{"formula": "tetragonal Ca4In2Mn2O11", "sg": "No. 123", "xc": "GGA-PBE", "remark": "not the ground state", "crystallographic density Dx [g/cm^3]": 4.677, "avg. NN distance rNN [angstrom]": 2.076, "unit-cell parameter a [angstrom]": 5.626, "unit-cell edge length c [angstrom]": 7.580, "avg. NN distance at the In site (5 neighbors) [angstrom]": 2.059}
{"formula": "rhombohedral MgCdS2", "sg": "No. 166", "case": "under biaxial strain of -0.75% in the (0001) plane", "xc": "GGA-PBE", "lowest ω_opt(Γ) (< 0 if imaginary) [cm^-1]": 108.5, "ε∞ (isotropic average)": 6.873, "directionally averaged long-wavelength refractive index": 2.622}
{"formula": "hcp Nb", "sg": "P63/mmc", "experiment": "Nb (Im-3m): volume = 17.98 Å³/atom (diffraction)", "xc": "r²SCAN", "cell volume per atom [A^3/atom]": 18.6}
{"formula": "monoclinic SnGeO3", "sg": "No. 12", "case": "under biaxial strain of +0.75% in the (001) plane", "xc": "r²SCAN+rVV10", "electron effective mass [m₀]": 0.34}
{"formula": "rhombohedral InBN2", "sg": "No. 160", "xc": "RPBE", "electron effective mass [m₀]": 0.17}
{"formula": "hexagonal HgZnS2", "sg": "No. 186", "case": "under 1.5 GPa pressure", "xc": "HSE06@PBE", "computed E_gap [eV]": 1.41}
{"formula": "rhombohedral In2Ga3SbAs4", "sg": "No. 160", "xc": "DFT-LDA", "formation energy per atom [eV/atom]": -0.19}
{"formula": "half-Heusler TiPtSn", "case": "under biaxial strain of +1.5% in the (001) plane", "xc": "r²SCAN", "strain energy [meV/atom]": 5.232, "half-trace of the in-plane stress tensor (compression negative) [GPa]": 3.067}
{"formula": "wurtzite ZnSe", "experiment": "ZnSe (F-43m): formation enthalpy = -0.8447 eV/atom (298 K)", "xc": "rVV10", "formation energy per atom [eV/atom]": -0.68}
{"formula": "RuO2", "sg": "Pa-3", "xc": "GGA-PBE", "electronic density of states near the Fermi level (within about 0.4 eV) [states/eV per atom]": 0.467}
{"formula": "ZnO", "sg": "P42/mnm", "experiment": "ZnO (P63mc): formation enthalpy = -83.17 kcal/mol (powder, 298 K, inactive, BET 0.5 m2/g)", "xc": "r²SCAN+rVV10", "remark": "doubtful: it includes the strain energy of another functional's geometry", "formation energy per atom [eV/atom]": -1.65}
{"formula": "orthorhombic SiSe2", "sg": "Ibam", "case": "+1.5% biaxial strain in the (001) plane", "experiment": "unstrained SiSe2 (phase not stated): band gap = 2.4 eV", "xc": "r²SCAN+D3(BJ)", "computed E_gap [eV]": 2.14}
{"formula": "monoclinic Ag3In4Sb", "sg": "No. 6", "xc": "PET-OMat-S (machine-learned potential)", "cell volume per atom [A^3/atom]": 24.1}
{"formula": "hexagonal InSe", "sg": "No. 194", "experiment": "InSe (phase not stated): density = 5.55 g/cm³", "xc": "GGA-PBEsol", "unit-cell parameter a [angstrom]": 3.962, "unit-cell edge length c [angstrom]": 7.208, "crystallographic density Dx [g/cm^3]": 6.569, "avg. NN distance rNN [angstrom]": 2.912}
{"formula": "WZrS4", "case": "free-standing 2D crystal, keeping the WMoS4 lattice", "xc": "HSE", "computed E_gap [eV]": 0.00}
{"formula": "rhombohedral Bi3InS3Se3", "sg": "No. 160", "case": "+2% biaxial strain in (001), no Poisson relaxation", "xc": "DFT-LDA", "hole effective mass mh* harmonically averaged over directions [m₀]": 0.844}